| crystal | space group | system | method | remark | result | measured |
|---|---|---|---|---|---|---|
| NaInS₂ | R3̄m | - | mBJ | - | calculated band gap 3.19 eV | band gap 2.3 eV |
| Sc₅InN₆ | P4/mmm | - | r²SCAN | - | volume 11.7 Å³/atom | - |
| Ga2Al3N5 | Imm2 | +4.5% shear strain between [001] and [100] | HSE | - | calculated smallest direct gap 4.309 eV; energy relative to the unstrained cell 12.30 meV/atom; shear stress 8.132 GPa | Al0.6Ga0.4N (alloy, wurtzite, P63mc): band gap 4.72 eV (film, 295 K, optical transmission) |
| La₂RhNiB₂N₂ | P4̄m2 | - | HSE | without LO-TO splitting | top optical phonon 1030 cm-1 | - |
| Sr₂LuInTe₄ | P2/m | - | mBJ | - | onset of strong absorption (10 per μm) 2.197 eV; reflectance at 589 nm 29.20 %; refractive index at 589 nm 3.298; extinction coefficient at 589 nm 0.397; refractive index at 193 nm 1.011; extinction coefficient at 193 nm 2.022 | - |
| Sn₃TeSeS₄ | - | 2D sheet | DFT-LDA | doubtful | ionization energy 6.16 eV | - |
| CuAuBiSn₂ | P3m1 | - | GGA-PBEsol | - | lowest optical phonon at the zone centre (negative if imaginary) 51.73 cm⁻¹ | - |
| Zr₆AlSi | P6̄m2 | - | HSE | - | density of states within about 0.2 eV of the Fermi level 0.437 states/eV per atom | - |
| SnSe (tin monoselenide) | I4/mmm | - | SCAN | - | density of states within about 0.2 eV of the Fermi level 0.058 states/eV per atom | - |
| Mn₂IrO₄ | Imma | Imma-ordered, unlike-pair fraction 46% | HSE | not the ground state | net moment 1.29 μB/atom | - |
| Hf₃FeRh₂ | P4/mmm | ε_biax = +1.2% in the (001) plane | r²SCAN | - | density of states within about 0.2 eV of the Fermi level 0.646 states/eV per atom; spin polarisation near the Fermi level 21.30 %; largest spin moment on one atom 1.574 μB; mean in-plane stress, positive in tension 1.850 GPa | - |
| Co₄AgNi | P6̄m2 | - | r2SCAN+rVV10 | doubtful: it includes the strain energy of another functional's geometry | energy of formation 0.17 eV/atom | - |
| BaMgAg₂Al | I4̄m2 | -1% strain applied along the [110] axis | r²SCAN | - | lattice constant a 4.517 Å; lattice constant c 12.22 Å; density 5.385 g/cm³; mean distance to the nearest neighbour 2.894 Å; shortest distance from Ag to its first shell of neighbours 2.741 Å; longest distance from Ag to its first shell of neighbours 3.007 Å | - |
| pyrochlore Y₂V₂O₇ | - | ε_biax = +0.75% in the (111) plane | GGA-PBEsol | - | net moment 0.18 μB/atom | - |
| MnCo4Al5 | P4/mmm | - | PET-OMat-S (machine-learned potential) | without LO-TO splitting | top optical phonon 396 cm-1 | - |
| BaMn2As2O | P4/mmm | spins 120° spiral | DFT-LDA | - | net moment 0.00 μB/atom | - |
| TiRuRhAl | F-43m | +1.2% biaxial strain in the (110) plane | MS0 | - | volume 14.0 Å³/atom | - |
| Sn₂Sb₂Te₃S₂ | Cm | - | LAK | - | calculated smallest direct gap 0.375 eV | - |
| Hf2RuGe | P21/m | - | HSE | - | density of states within about 0.2 eV of the Fermi level 0.160 states/eV per atom | - |
| Cd4Te3Se | P-43m | -0.8% biaxial strain in the (001) plane | r²SCAN | - | calculated smallest direct gap 1.005 eV | - |
| Cd₂InSbO₆ | R3 | +0.75% strain applied along the [0001] axis | MACE-MPA-0 (machine-learned potential) | - | energy relative to the unstrained cell 0.288 meV/atom; uniaxial stress, positive in tension 0.951 GPa | - |
| HgSnSeTe | P4/mmm | - | r2SCAN+rVV10 | - | energy of formation -0.24 eV/atom | - |
| Co₄Cu₃ | I4/mmm | -3% strain applied along the [100] axis | GGA-PBEsol | - | lattice constant c 24.86 Å; density 9.457 g/cm³; mean distance to the nearest neighbour 2.404 Å; shortest distance from Cu to its first shell of neighbours 2.428 Å; longest distance from Cu to its first shell of neighbours 2.532 Å; mean transverse strain 0.976 % | - |
| Ga₄NP₂As | P3m1 | - | mBEEF | - | density of states within about 0.2 eV of the Fermi level 0.046 states/eV per atom | - |
| In₃Ga₂BSb₆ | P3m1 | - | rMS-RPBEl | - | calculated band gap 0.00 eV | - |
| NaIn₂GaI₄ | P2/m | - | r²SCAN | - | calculated band gap 1.57 eV | - |
| NiBi₂O₆ | P4₂/mnm | ferromagnetic | HSE | - | largest spin moment on one atom 1.703 μB | - |
| BaAgAuSiTe₃Se | P1 | - | r²SCAN | - | mean electron mass 0.38 m_e | - |
| CuNiO₂ | Pmmm | -0.5% strain applied along the [010] axis | r²SCAN | - | lattice constant a 2.801 Å; lattice constant b 2.856 Å; lattice constant c 15.21 Å; density 6.317 g/cm³; mean distance to the nearest neighbour 1.890 Å; shortest distance from Ni to its first shell of neighbours 1.864 Å | - |
| PtNi₅ | P6̄2m | - | SevenNet-0 (machine-learned potential) | - | shear modulus (Hill average) 65.17 GPa; Young's modulus (Hill average) 178.0 GPa; elastic constant C11 303.9 GPa; elastic constant C12 189.1 GPa; elastic constant C13 159.5 GPa; elastic constant C33 368.9 GPa | - |
| CH₄P₂O | P4̄2₁m | P = 3 GPa | r2SCAN+D3(BJ) | - | hole mass (harmonic mean over directions) 1.035 m_e | - |
| Mg₃HfTi₂Ag₆ | Cmmm | -2% strain applied along the [100] axis | HISS | - | calculated band gap 0.00 eV | - |